crystal, symmetry, theory, result, lab value
LaBO3, Ama2, r2SCAN meta-GGA, V/N 13.8 A^3/atom, LaBO3 (Pnma): volume = 12.52 Å³/atom (diffraction)
C4H3N3, Pc, r²SCAN+rVV10, "effective hole mass parallel to b 6.3 mₑ; hole effective mass perpendicular to the bc plane 14 mₑ; m*_h,∥c 37 mₑ", -
CsMoP2O7, P21/c, r²SCAN+U, Cs-site V_zz -8.49 ×10²¹ V/m²; EFG asymmetry (Cs) 0.68; absolute value of the nuclear quadrupole coupling constant of cesium 0.704 MHz; maximum cesium nuclear quadrupole resonance (NQR) frequency 0.144 MHz; Mo-site V_zz -1.07 ×10²¹ V/m²; EFG asymmetry (Mo) 0.36, -
BaTe5, Cmmm, r²SCAN+rVV10, free-carrier plasma frequency 3.75 eV; root-mean-square Fermi velocity 6.04 ×10⁵ m/s; ρλ 24.3 ×10⁻¹⁶ Ω m²; smallest principal plasma frequency 2.44 eV; largest principal plasma frequency 5.04 eV; resistivity × MFP along the best axis 13.7 ×10⁻¹⁶ Ω m², -
PuOsGeH2, Cmcm, r2SCAN meta-GGA, E_f -0.46 eV/atom, -
GaGeTe3, Cmc21, r²SCAN+rVV10, absolute value of the nuclear quadrupole coupling constant of germanium 3.98 MHz; maximum germanium nuclear quadrupole resonance (NQR) frequency 0.610 MHz, -
PtSO4, Ibam, r²SCAN+rVV10, shear modulus of elasticity 31.7 GPa; elastic modulus 81.7 GPa; Poisson's ratio (μ) 0.29; density 6.53 g/cc; B 37.2 GPa; universal anisotropy 8.7, -
La2YO3, P-3m1, r2SCAN meta-GGA, elastic modulus c11 231 GPa; elastic modulus c12 66.5 GPa; elastic modulus c13 109 GPa; elastic modulus c33 180 GPa; elastic modulus c44 91.4 GPa; elastic modulus c14 16.0 GPa, -
RaThSb2, R-3m, r2SCAN meta-GGA, r²SCAN bandgap excluding SOC 0.38 eV, -
SrCa2Zn9, R-3m, r2SCAN meta-GGA, E_f -0.27 eV/atom, -
CaRuO4, P-1, r2SCAN meta-GGA, mean net atomic charge of Ca from Bader analysis 1.65 e; mean net atomic charge of Ru from Bader analysis 2.19 e; mean net atomic charge of O from Bader analysis -0.96 e, -
BaSO4, P21/c, r2SCAN meta-GGA, electron density-of-states effective mass 0.50 mₑ; effective density of states for electrons at T = 300 K 8.8e+18 per cm³; energy offset of the second conduction band from the first 0.48 eV; effective mass (holes) 11 mₑ; density of states effective mass of holes 18 mₑ; 300 K effective density of valence-band states N_V 2e+21 per cm³, -